Calculated properties

MnO₂ (space group P4₂nm, #102)
functional: GGA-PBE
hole mass (harmonic mean over directions): 2.122 m_e
largest spin moment on one atom: 2.211 μB
experiment: MnO2 (rutile, P42/mnm): ordered moment = 2.34 μB (for Mn, neutron scattering)

CdMgTe2 (space group P3m1), -0.8% biaxial strain in the (0001) plane
functional: GGA-PBEsol
lowest optical phonon at the zone centre (negative if imaginary): 30.95 cm⁻¹
mean electronic relative permittivity: 6.912
long-wavelength refractive index (mean over directions): 2.629

ordered In₁.₅Al₀.₅O₃ (space group R3, #146), uniaxial [11̄00] strain of -0.75%
functional: GGA-PBEsol
volume: 11.5 Å³/atom

RuPdSi4 (space group R-3m), +1% biaxial strain in the (0001) plane
functional: GGA-PBE
density of states within about 0.4 eV of the Fermi level: 0.363 states/eV per atom
energy relative to the unstrained cell: 1.368 meV/atom
mean in-plane stress, positive in tension: 1.022 GPa

stishovite (SiO2) (space group P42/mnm), +2.25% shear strain between [001] and [110]
functional: LDA
calculated band gap: 5.57 eV
experiment: unstrained SiO2 (P42/mnm): optical gap = 8.75 eV (single crystal, 290 K, optical absorption threshold)

In2GaAlS6 (space group Cm)
functional: PBE+D3(BJ)
mean electron mass: 0.45 m_e

ordered Hf₀.₄Zr₀.₆N (space group C2/m, #12), ε_biax = +2.4% in the (010) plane, all other strains zero
functional: GGA-PBEsol
mean distance to the nearest neighbour: 2.270 Å
shortest distance from Hf to its first shell of neighbours: 2.254 Å
longest distance from Hf to its first shell of neighbours: 2.296 Å

HgZnSTe (space group P3m1, #156)
functional: MACE-MPA-0 (machine-learned potential)
volume: 28.3 Å³/atom

Sc₂GeTiO₇ (space group Cm, #8)
functional: GGA-PBE
energy of formation: -2.93 eV/atom

SnSi11 (space group P3m1)
functional: LAK
remark: doubtful: it includes the strain energy of another functional's geometry
energy of formation: 0.10 eV/atom

Hg₃Zn₃SeTe₅ (space group P3m1, #156), biaxial ε∥ = +0.5%, (0001) plane
functional: WC
calculated band gap: 0.15 eV

cubic PbTiO₃ (space group Pm3̄m, #221)
functional: GGA-PBEsol
volume: 12.1 Å³/atom
experiment: PbTiO3 (P4mm): volume = 12.62 Å³/atom (298 K, diffraction)

ordered Sc₀.₂₅In₀.₇₅N (space group Pm3̄m, #221), uniaxial [111] strain of -1.2%
functional: GGA-PBE
lattice constant a: 4.657 Å
density: 7.325 g/cm³
mean distance to the nearest neighbour: 2.329 Å
shortest distance from In to its first shell of neighbours: 2.329 Å
longest distance from In to its first shell of neighbours: 2.329 Å
mean transverse strain: 0.242 %

gamma-In₂S₃ (space group P3̄m1, #164)
functional: GLLB-SC
calculated band gap: 1.39 eV
experiment: In2S3 (γ, P-3m1): optical gap = 1.44 eV (300 K, Sb-doped, absorption)

SnGeSi2O8 (space group Cmmm), at 10 GPa
functional: GGA-PBEsol
lattice constant a: 6.064 Å
lattice constant b: 6.203 Å
lattice constant c: 5.707 Å
density: 5.809 g/cm³
mean distance to the nearest neighbour: 1.802 Å
shortest distance from O to its first shell of neighbours: 1.751 Å

Ti2Ga (space group P63/mmc), at 5 GPa
functional: LDA
volume: 14.5 Å³/atom
experiment: Ti2Ga (P63/mmc) at ambient pressure: volume = 16.15 Å³/atom (diffraction)

Hf₃ZrS₆Se₂ (space group Pm, #6)
functional: PBE+D3(BJ)
energy of formation: -1.61 eV/atom

AlB4N5 (space group Cm), at 8 GPa
functional: HSE06@PBE
calculated smallest direct gap: 3.937 eV

Pb2P2O7 (space group P21/c), +1.5% biaxial strain in the (001) plane
functional: GGA-PBE
volume: 17.4 Å³/atom
experiment: unstrained Pb2P2O7 (P-1): volume = 13.86 Å³/atom (diffraction)

TiNiCuAl (space group P4mm, #99)
functional: LAK
calculated band gap: 0.00 eV

Sc₂GaAlO₆ (space group P6̄m2, #187)
functional: LDA
remark: doubtful: it includes the strain energy of another functional's geometry
energy of formation: -3.33 eV/atom

Ge3C (space group C2/m)
functional: LDA+SOC
calculated band gap: 0.00 eV

NbW₂CN₂ (space group P6̄m2, #187), ε_biax = -2.4% in the (0001) plane, all other strains zero
functional: PBE+SOC
density of states within about 0.2 eV of the Fermi level: 0.267 states/eV per atom

ordered GeS₀.₂₅Se₁.₇₅ (space group C2, #5), biaxial ε∥ = +0.5%, (010) plane
functional: PBE+D3(BJ)
hole mass (harmonic mean over directions): 0.504 m_e